Simulation summary

| formula | space group | functional | volume [A^3/atom] | experimental value |
|---|---|---|---|---|
| BiSb3S6 | P21/m | HSE06+D3 | 23 | - |
| FeLaTeO6 | P312 | r2SCAN+U | 14 | - |
| Na2HgO2 | I4/mmm | DFT-HSE06 | 16 | volume = 15.49 Å³/atom (diffraction) |
| Bi24V2O41 | P222 | DFT-r2SCAN | 16 | - |
| Ga8LuGd7O24 | Cm | DFT-r2SCAN | 11 | - |
| In5Ag2Sr | Immm | DFT-r2SCAN | 25 | - |
| Y5Gd3O12 | P1 | DFT-r2SCAN | 15 | - |
| Sr2RbAs5 | Cmc2_1 | r2SCAN+rVV10 | 28 | - |
| CdCa2As2 | Cmc2_1 | r2SCAN+rVV10 | 25 | volume = 25.44 Å³/atom (296 K, diffraction) |
| Sr3Mn2O6 | I4/mmm | DFT-r2SCAN | 13 | - |
| NbSnSrNaO6 | F-43m | DFT-r2SCAN | 13 | - |
| Fe11O12 | P-1 | r2SCAN+U | 10 | - |
| CdSiAsP | Cc | r2SCAN+rVV10 | 22 | - |
| Th4Ce3O14 | C2/m | DFT-r2SCAN | 14 | - |
| lead zirconate (PbZrO3) | Amm2 | r2SCAN0 | 14 | volume = 14.36 Å³/atom (diffraction) |
| AuCu4Th | F-43m | DFT-PBEsol | 15 | - |